| compound | symmetry | system | experimental value | theory | remark | result |
|---|---|---|---|---|---|---|
| HfTa$_{2}$Zr$_{3}$N$_{6}$ | P$\bar{6}$m2 | lattice fixed to that of HfTa$_{2}$Nb$_{3}$N$_{6}$ | - | DFT (PBEsol) | - | D(E) averaged from about 0.4 eV below to about 0.4 eV above E$_{F}$ 0.341 states/eV per atom |
| Sc$_{3}$InY$_{2}$N$_{6}$ | P3m1 | - | - | PET-OMAD-S (machine-learned potential) | - | elastic stiffness coefficient c$_{44}$ 108.4 GPa; ν (Hill average) 0.230; polycrystalline longitudinal sound velocity 7.766 km s⁻¹; speed of sound (shear waves, polycrystal) 4.598 km s⁻¹; Debye characteristic temperature from elastic data 655.0 K |
| InN | - | [1$\bar{1}$00]–[0001] shear strain: +3% | InN (F-43m): highest zone-centre phonon = 457 cm⁻¹ (film, Raman scattering) | DFT (PBEsol) | without LO-TO splitting | ω$_{max}$(Γ) 559 cm^-1 |
| Nb$_{4}$Ni | C2/m | - | - | MACE-MPA-0 (machine-learned potential) | without LO-TO splitting | ω$_{max}$(Γ) 199 cm^-1 |
| Ta2NbB6 | P6/mmm | - | - | DFT (PBEsol) | - | bulk modulus K 314 GPa |
| CuAu-type NbIr | - | - | - | DFT (PBEsol) | without LO-TO splitting | ω$_{max}$(Γ) 207 cm^-1 |
| Nb4C3N | P4/mmm | on the lattice of Hf4C3N | - | rSCAN | - | computed E$_{gap}$ 0.00 eV |
| LaZnAl | P4/nmm | - | - | DFT (PBEsol) | - | D(E) averaged from about 0.2 eV below to about 0.2 eV above E$_{F}$ 0.848 states/eV per atom; directionally averaged bare plasma frequency 3.508 eV; in-plane Drude plasma frequency 3.926 eV; ħω_p,c 2.468 eV; directionally averaged resistivity–mean free path product 15.73 10⁻¹⁶ Ω m²; basal-plane ρλ 13.13 10⁻¹⁶ Ω m² |
| CsSiH2 | C2 | - | - | hybrid DFT (HSE06) | - | computed E$_{gap}$ 2.97 eV |
| Zr3GeO8 | I-42m | -1% biaxial strain in the (110) plane | unstrained Zr3GeO8 (I-42m): volume = 10.91 Å³/atom (diffraction) | rigid-ion Morse (force field) | - | V/N 11.0 Å3/atom |
| ZnGaAlS$_{4}$ | I$\bar{4}$ | - | - | hybrid DFT (HSE06) | - | V/N 21.2 Å3/atom |
| ScTiPd$_{2}$ | P4/mmm | - | - | DFT (PBEsol) | - | bulk modulus K 135 GPa |
| MgBeZnSe3 | P3m1 | +1.2% shear strain between [1-100] and [0001] | - | hybrid DFT (HSE06) | - | computed E$_{gap}$ 3.21 eV |
| CsRbIn2Br6 | Cm | - | - | optB86b-vdW | doubtful: it includes the strain energy of another functional's geometry | E$_{f}$ -1.44 eV/atom |
| L12 VPt$_{3}$ | - | uniaxially strained by +1% along [111] | unstrained VPt3 (Pm-3m): volume = 14.49 Å³/atom (diffraction) | PET-OMat-S (machine-learned potential) | - | V/N 15.1 Å3/atom |
| Cd$_{2}$GeSiP$_{4}$ | I$\bar{4}$ | - | - | DFT (PBEsol) | - | elastic stiffness coefficient c$_{13}$ 62.17 GPa; elastic stiffness coefficient c$_{33}$ 103.3 GPa; elastic stiffness coefficient c$_{44}$ 51.66 GPa; ν (Hill average) 0.287; polycrystalline longitudinal sound velocity 5.460 km s⁻¹; speed of sound (shear waves, polycrystal) 2.982 km s⁻¹ |